First-principles data

L10 AlTi | DFT-r2SCAN | V/N: 16.1 A^3/atom
Zr₂Sr₃O₇ (space group I4/mmm, no. 139) | SevenNet-0 (machine-learned potential) | V/N: 15.5 A^3/atom
B2 AlSc, (001) biaxial strain, ε = -1% | MACE-MPA-0 (machine-learned potential) | V/N: 19.4 A^3/atom
α-quartz-type BeF₂, (0001) biaxial strain, ε = -0.75% | MACE-MPA-0+D3(BJ) (machine-learned potential) | V/N: 11.6 A^3/atom [measured: unstrained BeF2 (P3121): volume 11.21 Å³/atom (100 K, diffraction)]
HfCl₃ (space group P6₃/mcm, no. 193) | rev-vdW-DF2 | V/N: 25.5 A^3/atom
Ga₃InSc₂N₆ (space group Pm, no. 6) | MACE-MPA-0 (machine-learned potential) | V/N: 10.9 A^3/atom
CrWTaC (space group P3̄m1, no. 164), P3̄m1 chemical order, 0% hetero-pairs | DFT-PBE | V/N: 13.2 A^3/atom
SnGe₂Se₃ (space group Cm, no. 8) | DFT-PBE | V/N: 25.1 A^3/atom
GaLaAs (space group I4̄m2, no. 119) | PBE+D3(BJ) | V/N: 23.3 A^3/atom
Sn₄La₃ (space group Cmcm, no. 63), -2.25% axial strain in the [010] direction | MACE-MPA-0 (machine-learned potential) | V/N: 30.7 A^3/atom
Al₂GaP₃ (space group I4̄m2, no. 119), (100) biaxial strain, ε = +2% | GFN1-xTB (tight binding) | V/N: 22.4 A^3/atom
YAl5N6 (space group P3m1) | PET-OMat-S+D3(BJ) (machine-learned potential) | V/N: 11.5 A^3/atom
HfAl₂PbO₆ (space group R32, no. 155) | MACE-MPA-0 (machine-learned potential) | V/N: 10.9 A^3/atom
AgCuIrRu (space group P4mm, no. 99) | SevenNet-l3i5 (machine-learned potential) | V/N: 14.8 A^3/atom
ordered Sn₀.₂₅Si₀.₇₅C (space group Amm2, no. 38), +3% axial strain in the [001] direction | revPBE | V/N: 12.2 A^3/atom
Ga₄As₃N (space group P4̄3m, no. 215) | DFT-PBEsol | V/N: 19.4 A^3/atom
Ni₂Pd₃PtSi₃ (space group Amm2, no. 38), -1% axial strain in the [001] direction | PET-OMAD-S (machine-learned potential) | V/N: 13.0 A^3/atom
ZrGeSi2S8 (space group I-4) | DFT-PBEsol | V/N: 18.3 A^3/atom
B20 CoSi (space group P2₁3, no. 198) | GFN1-xTB (tight binding) | V/N: 11.5 A^3/atom
W₂AgLaO₈ (space group C2/m, no. 12), (001) biaxial strain, ε = -3% | PET-OMAD-S (machine-learned potential) | V/N: 13.7 A^3/atom
CrY₂CaO₆ (space group R3̄, no. 148) | LAK | V/N: 13.0 A^3/atom
SiC (space group R3̄m, no. 166) | DFT-PBEsol | V/N: 10.9 A^3/atom [measured: SiC (R3m): volume 10.36 Å³/atom (diffraction)]
ordered AlP₀.₂As₀.₈ (space group R3m, no. 160) | GFN1-xTB (tight binding) | V/N: 21.6 A^3/atom
ZrSe3 (space group P21/m) | DFT (LDA) | V/N: 22.5 A^3/atom [measured: volume 23.89 Å³/atom (diffraction)]